DFT results

When AgAlO2 (P63/mmc) is measured, the volume is 11.09 Å³/atom (diffraction). With DFT-PBEsol, we obtain for AgAlO2 (I-42d) a volume of 12.5 Å³ per atom.

With DFT-HSE06, we obtain for BaGa2O4 (C2) a transverse speed of sound in a polycrystal of 2.645 km/s and an elastic Debye temperature of 349.5 K.

With DFT-PBEsol, we obtain for Li2CdSnS4 (I-42m) an electron effective mass of 0.24 electron masses.

Calculations on Pt5Au (P4/mmm) (under biaxial strain of -2.4% in the (001) plane) with DFT-PBEsol (remark: without LO-TO splitting) yield a highest zone-center phonon of 186 cm⁻¹.